Computed values

We ran HSE06@PBE on Sr3ReH7 [P63/mmc] (uniaxial ε_[0001] = +3%, ε⊥ = 0) and found that its calculated band gap is 1.65 eV. When ordered GeS0.25Se0.75 [Pm] is calculated with HSE06@PBE, the calculated band gap is 1.23 eV. Experimentally, GeS0.25Se0.75 (alloy, Pnma) has a band gap of 1.27 eV (nanostructure, diffuse reflectance). When GaAlO3 [Cm] (uniaxially strained by -1% along [010]) is calculated with DFT-PBE, the calculated band gap is 2.94 eV. Measurements on GaAlO3 (alloy, R-3c) find a band gap of 6.45 eV (film, XPS energy-loss onset). When rock-salt PbSe [Fm-3m] is calculated with HSE06@PBE, the calculated band gap is 0.76 eV. Experimentally, it has a band gap of 0.26 eV (NaCl type, at L). When LuCuSn [P63mc] (under biaxial strain of -1.6% in the (10-10) plane) is calculated with DFT-PBEsol, the calculated band gap is 0.00 eV. We ran DFT (r2SCAN) on Y2CdSe4 [P3m1] (P3m1-type order, 25% pairs of dissimilar atoms) and found that its calculated band gap is 0.00 eV. When stannite-type Cu2ZnSnSe4 (uniaxially strained by -1% along [001]) is calculated with DFT (LDA), the calculated band gap is 0.00 eV. In the lab, unstrained Cu2ZnSnSe4 (tetragonal, I-4) shows a band gap of 1.0 eV. We ran DFT (r2SCAN) on Ta2Nb4AsP5 [Cm] and found that its calculated band gap is 0.00 eV. We ran HSE06@PBE on YAlGa2N4 [I-4] (uniaxial ε_[001] = +1.6%, ε⊥ = 0) and found that its calculated band gap is 3.12 eV. We ran HSE06@PBE on Ta2O5 [C2/m] and found that its calculated band gap is 3.91 eV. Experiment gives Ta2O5 (phase not stated) a band gap of 3.85 eV (crystalline). When cotunnite-type CaF2 is calculated with PBE0@PBE, the calculated band gap is 10.78 eV. Experiment gives CaF2 (fluorite, Fm-3m) a band gap of 12.0 eV. When SnSi5C6 [R3] (under biaxial strain of +1.6% in the (0001) plane) is calculated with HSE06@PBE (remark: doubtful: the k-points may have missed a band edge, or a crossing of bands), the calculated band gap is 3.41 eV. We ran hybrid DFT (HSE06) on Ag2SnF6 [P-31m] and found that its calculated band gap is 3.20 eV. We ran LAK on YInN2 [P4/mmm] (uniaxially strained by +2% along [110]) (remark: doubtful: so small a gap may close between the k-points) and found that its calculated band gap is 0.03 eV. We ran DFT (r2SCAN) on Si4C3Ge [Amm2] (uniaxially strained by +2.4% along [010]) and found that its calculated band gap is 0.00 eV. When a two-dimensional crystal of As4P3Br3 (uniaxial strain of +2.4% parallel to the shortest primitive vector, no Poisson relaxation) is calculated with DFT-PBEsol, the calculated band gap is 0.67 eV. When a two-dimensional crystal of CuBr (constrained to the CuI lattice) is calculated with GFN1-xTB (tight binding), the calculated band gap is 3.03 eV. We ran hybrid DFT (HSE06) on a two-dimensional crystal of InBCO and found that its calculated band gap is 2.01 eV. We ran hybrid DFT (HSE06) on PbZnS2 [R-3m] and found that its calculated band gap is 0.60 eV. We ran GW (G0W0 from PBEsol) on ordered In0.25Al0.75N [P3m1] and found that its calculated band gap is 2.60 eV. We ran DFT (r2SCAN) on Ga5As4Sb [R3m] (+2.4% uniaxial strain along [0001]) and found that its calculated band gap is 0.00 eV. We ran GLLB-SC on ordered Sn0.5Ge0.5O2 [Cmmm] (under biaxial strain of -2% in the (001) plane) and found that its calculated band gap is 3.16 eV. We ran hybrid DFT (HSE06) on HfZr2TiO8 [I-4] (uniaxially strained by +2% along [110]) and found that its calculated band gap is 5.01 eV. When In2GaAlO6 [P-6m2] is calculated with HSEsol, the calculated band gap is 3.42 eV.